Calculated properties

formula  symmetry  case  measured  functional  remark  result
YIn3GaN5  R3m, #160  -  -  AM05  -  calculated minimum direct band gap 0.351 eV
MoTa4NbC6  P3m1, #156  -  -  PET-MAD-S 1.6 (machine-learned potential)  without LO-TO splitting  ω_max(Γ) 626 cm^-1
Hf2Ge2SeS  P4mm, #99  -  -  N12  -  C44 87.34 GPa; Poisson's ratio νH in the Hill approximation 0.235; longitudinal wave velocity of the polycrystalline aggregate 4.990 km s⁻¹; isotropic aggregate VS 2.938 km s⁻¹; Debye characteristic temperature from elastic data 375.4 K
Hf4PdHg  P4/mmm, #123  -  -  r²SCAN  -  electronic density of states near the Fermi level (within about 0.2 eV) 0.609 states/eV per atom
Cs2K2Mg4SbAs3  I4mm  -1.5% biaxial strain in the (001) plane  -  PBEsol+D3(BJ)  -  average volume per atom 27.7 A^3/atom
Y3SnSb4  Pm-3m, #221  -  -  AM05  doubtful: the cell and its end members may not have kept one structure  SnSb–YSb mixing energy (Fm-3m endmembers as reference) 75.95 meV per atom
rock-salt ZrC  -  -  volume = 12.98 Å³/atom (298 K, diffraction)  PET-OMAD-S (machine-learned potential)  -  average volume per atom 12.7 A^3/atom
KNaSe  F-43m, #216  -  KNaSe (Pnma): volume = 28.00 Å³/atom (diffraction)  PET-OMAD-S (machine-learned potential)  -  average volume per atom 31.7 A^3/atom
La4Se3SAt4  Cm, #8  -  -  rVV10  -  average volume per atom 38.6 A^3/atom
HfNb2N  P4/nmm, #129  ε_biax = +2% in the (001) plane  -  r2SCAN+SOC  -  energy relative to the unstrained structure 10.87 meV per atom; average in-plane stress (tensile positive) 5.385 GPa
SrRh2Sn2  I4/mmm, #139  -  -  PBEsol  without LO-TO splitting  ω_max(Γ) 228 cm^-1
WP2  Cmc21  -  volume = 14.64 Å³/atom (diffraction)  PET-OMAD-S (machine-learned potential)  -  average volume per atom 14.5 A^3/atom
Mg2GeO4  Imma  at 12 GPa  Mg2GeO4 (spinel, Fd-3m): optical gap = 5.1 eV (film, spectroscopic ellipsometry)  HSE06  -  calculated energy gap 5.24 eV
La2CdCuSi2  P-6m2, #187  -  -  PBEsol  -  bulk resistivity × MFP, c direction 21.09 10⁻¹⁶ Ω m²; Poisson's ratio νH in the Hill approximation 0.287; longitudinal wave velocity of the polycrystalline aggregate 4.566 km s⁻¹; isotropic aggregate VS 2.495 km s⁻¹; Debye characteristic temperature from elastic data 293.7 K
NaLiH4O2BrI  Pm  -  -  PBEsol  -  average ε∞ 2.993; long-wavelength refractive index n∞ averaged over polarisation directions 1.730
CdAg5  P4/mmm, #123  -  -  PBEsol  -  electronic density of states near the Fermi level (within about 0.2 eV) 0.271 states/eV per atom; free-carrier plasma energy averaged over all directions 8.482 eV; intraband plasma energy for polarisation parallel to the basal plane 8.486 eV; Drude plasma frequency for light polarized along c 8.473 eV; orientation-averaged ρλ product 9.194 10⁻¹⁶ Ω m²; (ρλ)_ab 8.932 10⁻¹⁶ Ω m²